compound & space group & system & experimental value & functional & remark & result \\
\hline
Ni5Cu & P4/mmm & - & - & MACE-MPA-0 (machine-learned potential) & - & atomic volume 11.1 Å³/atom \\
LiNbOsGe & F-43m & - & - & LDA & doubtful: the gap is so narrow that the bands may be inverted & CBM effective mass 0.33 m_e \\
Ga$_6$AgLa & P4/mmm, #123 & - & - & PBEsol & without LO-TO splitting & highest Γ-point phonon frequency 253 cm^-1 \\
Hg$_2$Mg$_3$Se$_5$ & R3m, #160 & - & - & r2SCAN & - & harmonic mean of the directional hole effective masses 0.254 m_e \\
ZrSi$_2$C$_3$ & Imm2, #44 & - & - & PBEsol & - & lowest optical phonon frequency at Γ (imaginary shown as negative) 167.2 cm^-1; average κ$_L$ at room temperature 32.66 W m-1 K-1; average lattice thermal conductivity of the isotopically pure crystal at room temperature 34.87 W m-1 K-1 \\
Sn$_2$Pb$_3$MgSe$_6$ & P3m1, #156 & +3.6% [11$\bar{2}$0]/[1$\bar{1}$00] shear strain & - & r2SCAN & doubtful: the cell's symmetry or starting geometry may have kept it from a lower structure & strain energy 2.939 meV/atom; τ$_{shear}$ 0.955 GPa \\
InB$_3$As$_4$ & R3m, #160 & at 10 gigapascals & - & r2SCAN & without LO-TO splitting & highest Γ-point phonon frequency 740 cm^-1 \\
Ge$_2$Bi$_2$Te$_3$Se$_3$ & Cm, #8 & - & - & SCAN+rVV10 & - & atomic volume 31.0 Å³/atom \\
InAgTe$_2$O$_8$ & C2/m, #12 & +3% (001) biaxial strain & - & HSE06 & without LO-TO splitting & highest Γ-point phonon frequency 865 cm^-1 \\
Al$_2$BiLaO$_6$ & R3, #146 & +2% (0001) biaxial strain & - & r2SCAN & without LO-TO splitting & highest Γ-point phonon frequency 716 cm^-1 \\
CuZn$_2$Pt & Cmmm, #65 & - & - & MS2 & - & atomic volume 13.2 Å³/atom \\
MgGePAs & I2$_1$2$_1$2$_1$, #24 & - & - & r2SCAN & - & CBM effective mass 0.40 m_e \\
Ti$_2$MgSrN$_4$ & P4mm, #99 & - & - & PBEsol & - & harmonic mean of the directional hole effective masses 0.356 m_e \\
PtPdTi$_6$ & Pm$\bar{3}$, #200 & +1.5% (110) biaxial strain & - & HSE06 & - & theoretical energy band gap 0.00 eV \\
Pd$_3$W & I4/mmm, #139 & uniaxial [110] strain of +2% & - & HISS & - & atomic volume 14.6 Å³/atom \\
SnPb6Si & P3m1 & - & - & AM05 & doubtful: it includes the strain energy of another functional's geometry & formation energy from the elements 0.35 eV/atom \\
TiPbO$_3$ & P2$_1$/m, #11 & +3% (100) biaxial strain & unstrained TiPbO3 (P4mm): volume 12.67 Å³/atom (158 K, diffraction) & r2SCAN+SOC & - & atomic volume 15.8 Å³/atom \\
Ga$_3$K$_3$S$_3$Te$_2$Se & P31m, #157 & in the Tl$_3$Ga$_3$S$_3$Te$_2$Se lattice & - & HSEsol+SOC & doubtful: a control may not isolate what it is meant to, or may not be quite as described & theoretical energy band gap 0.75 eV \\
orthorhombic Mo$_2$ZrO$_8$ & - & uniaxial [010] strain of +1% & - & PBEsol+U & - & theoretical direct band gap 3.480 eV \\
Al7As2Sb5 & R3m & +1% uniaxial strain along [11-20] & - & HSE06 & - & theoretical direct band gap 1.050 eV; strain energy 0.781 meV/atom; uniaxial stress (+ tensile, − compressive) 0.908 GPa \\
AlZnBO$_4$ & I$\bar{4}$, #82 & at 4 gigapascals & - & r2SCAN & - & static dielectric constant κ 6.6 \\
InBa$_2$O$_3$F & P4/nmm, #129 & - & - & r2SCAN+D3(BJ) & - & atomic volume 17.2 Å³/atom \\
W2Se3Te & P-6m2 & - & - & LDA & - & harmonic mean of the directional hole effective masses 0.782 m_e \\
SnAlSbTe$_4$ & R3m, #160 & - & - & r2SCAN+rVV10 & - & calculated density 6.073 g/cc; avg. NN distance r$_{NN}$ 2.942 Å; lattice parameter along the a axis 4.212 Å; c-axis lattice parameter 41.53 Å; ⟨d⟩ from the Al site to its 6 NNs 2.880 Å \\
WSr$_2$CO$_6$ & P$\bar{1}$, #2 & - & - & vdW-DF3-opt1 & - & theoretical energy band gap 1.45 eV \\
NbMo & Fd$\bar{3}$m, #227 & in the TaNb lattice & - & HSEsol & - & theoretical energy band gap 0.00 eV \\
SnCl$_3$ & C2/m, #12 & at 6 gigapascals & - & HSEsol & doubtful: the cells may differ in a second way, such as a distortion that only some of them made, so their differences needn't come from the stated change & theoretical energy band gap 2.57 eV \\
Mo$_3$WSe$_8$ & P$\bar{6}$m2, #187 & uniaxial [11$\bar{2}$0] strain of +1.5% & - & vdW-DF-cx & - & strain energy 2.340 meV/atom; uniaxial stress (+ tensile, − compressive) 2.493 GPa \\
Sb$_3$Al$_2$P$_3$As$_2$ & Imm2, #44 & - & - & MACE-MPA-0 (machine-learned potential) & - & formation energy from the elements -0.02 eV/atom \\
LiAgAl2S4 & I-42m & - & - & LDA & doubtful & harmonic mean of the directional hole effective masses 1.152 m_e \\
alpha-MoB & - & - & band gap 0 eV (α, metallic, no gap) & HISS & - & theoretical energy band gap 0.00 eV \\
AuKTe & F$\bar{4}$3m, #216 & - & - & LDA & doubtful: the cell is unstable against strain in DFT & elastic tensor component C$_{11}$ 80.86 GPa; elastic tensor component C$_{12}$ 30.03 GPa; elastic tensor component C$_{44}$ -56.03 GPa \\